LiNiAu6 (space group Fm-3m) by r²SCAN -> atomic volume 16 A^3/atom
Co2Pt9 (space group I4/mmm) by r²SCAN -> atomic volume 15 A^3/atom
rock-salt InN (space group Fm-3m) by r²SCAN -> atomic volume 13 A^3/atom; vs measured: InN (P63mc): volume = 15.39 Å³/atom (diffraction)
Sr2VSbO6 (space group Cmc2_1) by r²SCAN -> atomic volume 17 A^3/atom
MgAl2Si10O24 (space group P1) by PBEsol -> atomic volume 22 A^3/atom
TiFe40Zn7 (space group P-42m) by r²SCAN -> atomic volume 12 A^3/atom
GeS (space group Pmn2_1) by r2SCAN+rVV10 -> atomic volume 23 A^3/atom; vs measured: GeS (Pnma): volume = 20.48 Å³/atom (diffraction)
NiPd2Te2 (space group P2_1/m) by r²SCAN -> atomic volume 19 A^3/atom
Sc2VO5 (space group Cmcm) by HSE06 -> atomic volume 12 A^3/atom; vs measured: Sc2VO5 (I-4): volume = 11.08 Å³/atom (296 K, diffraction)
Ba2Zr2Al7 (space group P-3m1) by r²SCAN -> atomic volume 29 A^3/atom
Cu4Hf7S16 (space group R-3m) by r²SCAN -> atomic volume 21 A^3/atom
Mn7O8 (space group Fm-3m) by HSE06 -> atomic volume 11 A^3/atom